First-principles data

r2SCAN meta-GGA predicts that the (130) surface of Na2ZnSi2O6 (space group C2/c) has a surface energy γ of 1.04 J/m2.
r2SCAN's bands fitted to HSE06's (with spin-orbit coupling) predicts that CdCu2Cl4 (space group P-42m) has an Eg of the adopted band structure in HSE06 with spin-orbit interaction of 2.47 eV.
HSE06 hybrid DFT gives TiRhLiO4 (space group Imma) a calculated electronic band gap of 2.81 eV.
Meep, on r2SCAN gives Ga2Ag7Mg3 (space group I4/mmm) a wire-grid polarizer extinction ratio at 193 nm of 5.4 dB and an optical transmission through the wire-grid polarizer (WGP) at 193 nm of 19 %.
r2SCAN meta-GGA gives soda niter (NaNO3) a V/N of 12.2 A^3/atom. In experiments on it, the volume is 12.50 Å³/atom (diffraction).
r2SCAN meta-GGA gives GaPd5As (space group P4/mmm) a B0 of 169 GPa.
Boltzmann equation in r2SCAN+rVV10 predicts that SnBeAg2Se4 (space group I-4) (temperature: 100, grain: 2) has an orientation-averaged phonon thermal conductivity at 100 K from r²SCAN Boltzmann transport calculations of 2.71 W/m-K, a smallest principal value of the lattice thermal conductivity tensor at 100 K from the Boltzmann transport equation with r²SCAN of 2.28 W/m-K, a κL,max/κL,min at 100 K (r2SCAN, BTE) of 1.28, a mean ratio of phonon line width to phonon frequency at 100 K (DFT-BTE, r2SCAN) of 1.30 %, a relative coherence contribution to the lattice thermal conductivity at 100 K (BTE, r2SCAN) of 2.00 % and a κl,avg at T = 100 K and grain size d = 2 nm from r²SCAN Boltzmann transport calculations of 0.270 W/m-K.
r2SCAN meta-GGA predicts that CsRb2HoP2O8 (space group P-3m1) has a D_calc of 4.75 g/cc and an E_compound − E_competing phases of -17 meV atom⁻¹.
r2SCAN, with independent particles predicts that Sn3FeMn2 (space group Cmmm) has an extinction coefficient κ of the film at a wavelength of 248 nm of 2.52 and a film n at 248 nm of 1.83.
Boltzmann equation in r2SCAN predicts that α-Ga2O3 (space group R-3c) has a relative coherence contribution to the lattice thermal conductivity at 300 K (BTE, r2SCAN) of 4.00 %, a κL,max/κL,min at 300 K (r2SCAN, BTE) of 1.19, a smallest principal value of the lattice thermal conductivity tensor at 300 K from the Boltzmann transport equation with r²SCAN of 14.13 W/m-K, a mean ratio of phonon line width to phonon frequency at 300 K (DFT-BTE, r2SCAN) of 2.00 % and a lattice thermal conductivity (κxx + κyy + κzz)/3 at 300 K in r2SCAN of 15.0 W/m-K. As measured, Ga2O3 (β, C2/m) has a thermal conductivity of 21 W/(m K).
Boltzmann equation in the hybrid HSE06 predicts that LuAl3C3 (space group Pbca) (temperature: 300) has a mean ratio of phonon linewidth to phonon frequency at 300 K from the Boltzmann equation with HSE06 force constants of 3.72 % and a coherence (tunnelling) conductivity normalised to total κL at 300 K (HSE06 + BTE) of 10.58 %.
r2SCAN+U gives the (110) surface of MnSn2O6 (space group P42/mnm) an ionization potential (IP) of 7.56 eV.
r2SCAN meta-GGA gives Cs4Au7Sn2 (space group R-3m) a hyperbolic bandwidth of 0.00 eV, a C* value in CIELAB colour space of 12.9, a L* colour parameter of 66, a CIE a* of -3, a color coordinate b* of -13 and a smallest principal plasma frequency ħω_p of 1.95 eV.
HSE06 hybrid DFT gives M-type TaLuO4 (space group C2/c) a net magnetization of 0.00 μB/atom.
HSE06 hybrid DFT predicts that rock-salt SrO has a calculated direct band gap of 4.89 eV and a calculated Eg (with SOC) of 4.77 eV. Experimentally, it has a smallest direct gap of 5.79 eV (at X, at an unstated temperature, by optical measurements, on a single crystal) and a band gap of 6.0 eV (NaCl type, approximate).
G0W0@r2SCAN, with spin-orbit coupling where it matters, at 300 K predicts that CdSbSe2Cl (space group C2/m) has a G0W0 hole density-of-states effective mass of 1.99 m0.
r2SCAN meta-GGA gives cubic spinel Zn2GeO4 (space group Fd-3m) an optical dielectric constant calculated with r2SCAN of 4.12.
r2SCAN+U predicts that TiNiLa2O6 (space group R-3) has a net magnetization of 0.00 μB/atom.
r2SCAN+U predicts that MgCuP2O7 (space group P2_1/c) has a D_calc of 3.67 g/cc and an E_compound − E_competing phases of -12 meV atom⁻¹.
r2SCAN+rVV10 predicts that Zn4Se3S (space group Pmn2_1) has a V/N of 21.6 A^3/atom.
r2SCAN meta-GGA predicts that Cu2ZrSi2 (space group I4/mmm) has a D_calc of 6.40 g/cc, an E_compound − E_competing phases of -15 meV atom⁻¹, a cohesive energy per atom of 5.06 eV per atom and an electronic density of states at the Fermi level N(EF) of 0.20 per eV per atom.
r2SCAN+rVV10 with the gap of HSE06, with independent particles gives ScSbO4 (space group Cmmm) an extinction coefficient κ of the film at a wavelength of 193 nm of 0.20 and a film n at 193 nm of 2.46.
r2SCAN+rVV10 predicts that In2Se5 (space group C2/m) has a B0 of 23 GPa.
r2SCAN meta-GGA gives Ir2Mg2Ge (space group C2/c) a V/N of 17.6 A^3/atom.